Within DFT-PBEsol, rock-salt VN in No. 225 is found to have an elastic constant C44 of 134.8 GPa, a Hill-averaged Poisson ratio of 0.282, a speed of sound (longitudinal, polycrystalline) of 9.578 km/s, a transverse wave speed cT in a polycrystalline solid of 5.274 km/s and a Debye temperature (elastic) of 857.4 K. Experiment gives it a Debye temperature of 527 K (NaCl type, 298 K, diffraction, X-ray Debye-Waller factors). Experiment gives VN (Fm-3m) a C44 of 133 GPa (film, line-focus acoustic microscopy) and a Poisson's ratio of 0.256 (film, VRH average of measured elastic constants).
Within DFT-HSE06, PbTiCl₆ in No. 51 is found to have a largest on-site spin moment of 0.665 μ_B.
Within WC, CsCl-type MnAu is found to have a D(E) averaged from about 0.4 eV below to about 0.4 eV above EF of 0.591 states/eV per atom and a largest on-site spin moment of 3.919 μ_B. Experimentally, MnAu (body-centred tetragonal, c/a < 1, P4/mmm) has an ordered moment of 4.2 μB (for Mn).
Within DFT-PBE, rock-salt YP is found to have a volume of 23 Å³ per atom. In experiments on it, the volume is 22.69 Å³/atom (diffraction).